Crystal	Space group	experiment	Theory	Remark	Result
SrCa2Pd2Pt7	R-3m	-	r2SCAN meta-GGA	-	average volume per atom 18.6 A^3/atom
GaNi2Sc	Fm-3m	volume 13.67 Å³/atom (diffraction)	r2SCAN meta-GGA	-	average volume per atom 13.4 A^3/atom
GaFe2ScC	Cmcm	-	r2SCAN meta-GGA	-	average volume per atom 13.1 A^3/atom
Co2PrGe2	I4/mmm	-	r2SCAN meta-GGA	metallic, and in good metals electrons carry most of the heat	K/G 1.58; longitudinal wave velocity 5.08 km s⁻¹; S-wave velocity V_S 2.98 km s⁻¹; Debye-averaged speed of sound 3.30 km s⁻¹; Debye temperature θ_D 383 K; κ_L,min 0.93 W/(m K)
tin sesquioxide	R-3	-	r²SCAN+rVV10	-	elastic constant C11 158 GPa; elastic constant C12 54.3 GPa; elastic constant C13 13.1 GPa; elastic constant C33 24.8 GPa; elastic constant C44 9.6 GPa; elastic constant C14 1.3 GPa
Zn2LaLiGe2	P-3m1	-	r2SCAN meta-GGA	-	average volume per atom 19.0 A^3/atom
Ca(VO)2(PO4)2·4H2O	P1	-	HSE06 hybrid DFT	-	computed smallest direct gap 3.90 eV
Ni9V2Sb	P4/mmm	-	r2SCAN meta-GGA	-	3d-projected local density of states at the Fermi level per eV per vanadium atom 1.67; 3d-projected local density of states at the Fermi level per eV per nickel atom 0.60; 5s-projected local density of states at the Fermi level per eV per antimony atom 0.011; 5p-projected local density of states at the Fermi level per eV per antimony atom 0.63